formula, symmetry, case, method, remark, net moment [μB/atom], measured
monoclinic MnSe2O6, "P21/c, monoclinic", +1.5% axial strain in the [001] direction, DFT-r2SCAN, -, 0.33, -
rhombohedral Ni2CuTeO6, "R3, rhombohedral", -, DFT-PBE, -, 0.10, -
CaCu5-type Co5La, "P6/mmm, hexagonal", -, DFT-PBE, -, 1.12, "saturation moment per atom = 1.41 μB (4.2 K, magnetization)"
orthorhombic Ni5CuFe2, "Pmmm, orthorhombic", -, DFT-r2SCAN, -, 1.22, -
rhombohedral Ni4Pd8PtCo3, "R3m, rhombohedral", under 4 GPa pressure, DFT-PBEsol, -, 0.68, -
hexagonal Ni5Th, "P6/mmm, hexagonal", -0.75% biaxial strain parallel to (0001), DFT (LDA), -, 0.10, -
MoSnO4, Cmmm, -, DFT-r2SCAN, -, 0.00, -
tetragonal FeNaKF4, "I4mm, tetragonal", under 12 GPa pressure, DFT-PBEsol, -, 0.00, -
trigonal Ni2Co4FeMn, "P3m1, trigonal", "(0001) biaxial strain, ε∥ = +2%, ε⊥ = 0", DFT (LDA), -, 1.02, -
orthorhombic CuPF4, "Cmmm, orthorhombic", under 12 GPa pressure, PBE+D4, -, 0.04, -
tetragonal PtCoFe6, "P4/mmm, tetragonal", -, DFT-PBEsol, -, 2.26, -
HfZrCrN3, P3m1, -, DFT (LDA), -, 0.33, -
fcc Ni, -, -, revPBE, -, 0.67, "saturation moment per atom = 0.61 μB (fcc, 0 K)"
MoVO5, -, "2D slab, εyy = +2%, other strain components zero, y in-plane and ⊥ shortest lattice vector", HSE03, doubtful, 0.14, -
rhombohedral HfMnO3, "R-3, rhombohedral", -, DFT-HSE06, -, 0.00, -
tetragonal NdMg, "P4/mmm, tetragonal", -2% biaxial strain parallel to (001), DFT-PBEsol, -, 0.00, -
MoReSe4, P-6m2, -, PW91, -, 0.00, -
orthorhombic NiPtFe2, "Cmmm, orthorhombic", -, DFT-r2SCAN, -, 1.73, -
monoclinic CrPdO2, "C2/m, monoclinic", -3% axial strain in the [010] direction, DFT-r2SCAN, -, 0.00, -
cubic FeLaSe3, "Pm-3m, cubic", at the lattice parameters of LaFeS3, DFT (LDA), -, 0.33, -
orthorhombic TiNb2HfO8, "Pmm2, orthorhombic", -, DFT-PBEsol, -, 0.04, -
L10 NiFe, P4/mmm, -0.75% uniaxial strain along [001], DFT-PBE, -, 1.64, "unstrained NiFe (alloy, Fm-3m): saturation moment per atom = 1.64 μB (magnetic induction)"
orthorhombic NbTaCrC3, "Amm2, orthorhombic", opposite spins on successive (100) layers, DFT-PBE, -, 0.00, -
rutile CrO2, "P42/mnm, tetragonal", +0.5% axial strain in the [001] direction, DFT-PBEsol, -, 0.67, unstrained CrO2 (P42/mnm): saturation moment per atom = 0.677 μB
triclinic Fe2SrP4O14, "P-1, triclinic", ferromagnetic order, DFT-PBE, -, 0.48, -
ZrV2SSe5, P3m1, -2.4% biaxial strain in the (0001) plane, DFT-r2SCAN, -, 0.23, -
L21 Co2MnGe, -, -, PW91, -, 1.25, saturation moment per atom = 1.278 μB (saturation magnetisation)
zircon VGdO4, -, -, LAK, -, 1.17, -
trigonal Ru3LaBa2O9, "P-3m1, trigonal", -, revPBE, -, 0.28, -
trigonal VWSeTe3, "P3m1, trigonal", -, rev-vdW-DF2, -, 0.14, -
CuZnCr4O8, I-4m2, +3.6% biaxial strain in the (100) plane, DFT-PBEsol, -, 0.02, -
O3-NaCrO2, R-3m, "-3% uniaxial strain along [1-100], other dimensions held", DFT-PBEsol, not the ground state, 0.75, -